DFT results

* Mg2Ni3Be (P63/mmc): r2SCAN B_0 126 GPa
* K2SnSe2 (Pnma): r2SCAN E_f -1.08 eV atom⁻¹
* ordered MnI1.5Cl0.5 (C2): r²SCAN+U+rVV10 net spin moment 0.00 μB/atom
* Li2SnGe2O7 (C2/c): r2SCAN net spin moment 0.00 μB/atom
* Be2NH (Pna21): r2SCAN net spin moment 0.00 μB/atom
* potassium cyanate (P4mm): r2SCAN V/N 16.8 Å³/atom
* AlMoO4 (Cmmm): r²SCAN+U mass density 5.17 g/cm³
* Li9SbAs2 (R-3m): HSE06 theoretical smallest direct band-gap energy E_g,dir 2.21 eV, mass density 2.95 g/cm³, energy relative to the most stable decomposition products 97 meV/atom
* AgFeCl3 (Cmcm): r2SCAN V/N 20.1 Å³/atom
* CsFeCl4 (Cmcm): r²SCAN+U+rVV10 E_f -1.46 eV atom⁻¹
* Tl4TeO5 (P-1): HSE06 theoretical bandgap energy 1.82 eV
* Ni3InN (Pm-3m): r2SCAN E_f -0.14 eV atom⁻¹
* ordered K0.5Na0.5AuO2 (P2/m): r²SCAN+rVV10 modulus of elasticity in shear 26 GPa, Young's modulus of elasticity 70 GPa
* Ba2FeTiO6 (I4/mmm): r2SCAN E_f -2.78 eV atom⁻¹
* Ce2Ti3Ge4 (P21/c): PBE V/N 19.4 Å³/atom
* strontium peroxide (I4/mmm): HSE06 theoretical smallest direct band-gap energy E_g,dir 4.59 eV, mass density 4.74 g/cm³ [experimental value: density = 4.71 g/cm³ (tetragonal, X-ray density)]
* Mn6Co6BP5 (P21/m): r2SCAN mass density 7.10 g/cm³, energy relative to the most stable decomposition products 23 meV/atom, crystal binding energy relative to isolated atoms 4.51 eV atom⁻¹, electronic density of states at the Fermi level N(E_F) 0.31 per eV per atom
* Pa2N2Po (I4/mmm): r2SCAN modulus of elasticity in shear 53 GPa, Young's modulus of elasticity 132 GPa
* Bi4MgTe7 (P-3m1): r²SCAN+rVV10 V/N 33.6 Å³/atom
* KSrNbTcO6 (F-43m): HSE06 E_f -2.44 eV atom⁻¹
* BeCo2O4 (Fd-3m): r2SCAN E_f -1.79 eV atom⁻¹
* UPtAl (P-62m): r2SCAN largest atom-resolved magnetic moment 2.16 Bohr magnetons, net magnetization 0.00 T, absolute value of the spin polarization at E_F 0.0 %, min(E_non-FM) − E_FM -5 meV per magnetic atom [experimental value: ordered moment = 1.18 μB (for U, 2 K, polarised neutron diffraction in 9.6 T), net moment = 0.46 μB/atom (at a low temperature, from the magnetisation, on a single crystal)]
* inverse spinel Mn2FeO4 (Imma): PBE V/N 10.8 Å³/atom
* Os3Al2Ge3 (P-1): r2SCAN net spin moment 0.00 μB/atom
* RbKO (R-3m): r²SCAN+rVV10 V/N 24.8 Å³/atom
* Ca2RuO3Cl (Cmcm): r²SCAN+rVV10 mass density 4.19 g/cm³, energy relative to the most stable decomposition products 144 meV/atom, crystal binding energy relative to isolated atoms 5.31 eV atom⁻¹
* MnGeO4 (I41md), share: 35: HSE06 with 35% exact exchange E_g (HSE06, α = 35%) 3.05 eV
* GdTl (P4/mmm): r2SCAN theoretical bandgap energy 0.00 eV
* potassium tribromide (Pnma): PBE net spin moment 0.00 μB/atom
* Cu2Cr5Se8 (R-3m): r²SCAN+rVV10 V/N 19.3 Å³/atom
* Mn9O8Cl2 (R-3m): r2SCAN mass density 4.91 g/cm³, energy relative to the most stable decomposition products 74 meV/atom, crystal binding energy relative to isolated atoms 4.65 eV atom⁻¹
* Fe(OH)F2 (I4122): r²SCAN+U net spin moment 0.00 μB/atom